First-principles data

InBNP (P3m1, No. 156) by PBEsol (remark: doubtful) => shear modulus (Hill average) 75.10 GPa, Young's modulus (Hill average) 190.3 GPa, elastic constant C11 247.2 GPa, elastic constant C12 74.54 GPa, elastic constant C13 55.58 GPa, elastic constant C33 372.8 GPa
ordered Si$_{0.5}$Sn$_{0.5}$ (Pmma, No. 51) by PBE => lowest optical phonon at the zone centre (negative if imaginary) 55.22 cm⁻¹
2H-InAs, ε$_{biax}$ = -3% in the (0001) plane by r2SCAN => volume 27.3 Å³ per atom [observed: unstrained InAs (F-43m): volume 27.79 Å³/atom (diffraction)]
SnGeSi2O8 (Pmmm), +3% biaxial strain in the (001) plane, other dimensions held by PBE0@PBE => calculated band gap 3.87 eV